Simulation summary

Calculations on SrNi2Si2 [I4/mmm] (-3.6% biaxial strain in the (001) plane, other dimensions held) with r²SCAN yield an average nearest-neighbour interatomic distance of 2.427 angstrom, a shortest Si–neighbor distance in the first coordination shell of 2.259 angstrom and a longest Si–X distance (X = first-shell neighbor) of 2.259 angstrom.
Calculations on YSc2AlN4 [Pm, monoclinic] with r²SCAN yield a volumetric mass density of 3.974 g/cm3, an average nearest-neighbour interatomic distance of 2.028 angstrom, an a-axis length of 4.805 angstrom, a cell parameter along the b axis of 3.557 angstrom, a cell length c of 6.400 angstrom and a conventional-cell β of 90.15 °.
Calculations on Rb2TeO3 [P321] (-0.75% biaxial strain in the (0001) plane) with PET-OMAD-S (machine-learned potential) yield a frequency of the lowest Γ-point optical mode (negative values denote imaginary frequencies) of 56.10 cm^-1.
Calculations on TaNbInC [P-3m1] with HSE06 yield a calculated bandgap of 0.00 eV.
With GGA-PBEsol, we obtain for PdIn [P6_3/mmc, hexagonal] an electronic density of states near the Fermi level (within about 0.2 eV) of 0.366 states/eV per atom.
Calculations on HfZr3SSe7 [P3m1, trigonal] with rVV10 yield a heat of formation of -1.35 eV atom⁻¹.
With rMS-RPBEl, we obtain for TeO3 [R-3c] a mean atomic volume of 12.2 A^3/atom. As measured, it has a volume of 11.35 Å³/atom (diffraction).
Calculations on Ti3Cu2NiGaAl2 [Amm2, orthorhombic] with r²SCAN yield a heat of formation of -0.43 eV atom⁻¹.
With HSE06+D3(BJ), we obtain for InSeF [C2/m] (remark: without LO-TO splitting) a highest phonon wavenumber at q = 0 (without LO–TO splitting) of 390 cm^-1.
Calculations on Ca2Co2BSi [Immm, orthorhombic] (under biaxial strain of -3% in the (100) plane) with GGA-PBEsol yield a mean atomic volume of 16.8 A^3/atom.
With r²SCAN, we obtain for PdZn5 [P2/m, monoclinic] a mean atomic volume of 13.9 A^3/atom.
Calculations on CaHfCu2 [P4/mmm, tetragonal] with r²SCAN yield a heat of formation of -0.07 eV atom⁻¹.